## Pd5Ag4 in I4/mmm, no. 139, (100) slab, 4.2 Å film
PET-MAD-S 1.6 (machine-learned potential) results
specific surface energy: 1.56 J/m²

## Sr2InAuN2 in P4mm
rMS-RPBEl results
remark: doubtful: it includes the strain energy of another functional's geometry
mixing energy relative to SrInN and SrAuN in the P4/nmm structure: -45.05 meV per atom

## SrBiO2Cl in P21/m, no. 11
r2SCAN+D4 results
calculated electronic band gap: 4.03 eV
measured: SrBiO2Cl (Cmcm): band gap = 3.5 eV (powder)

## BaMnRuP2 in I-4m2, no. 119, (100) slab, 5.8 Å film
WC results
remark: doubtful: it includes the strain energy of another functional's geometry
specific surface energy: 1.61 J/m²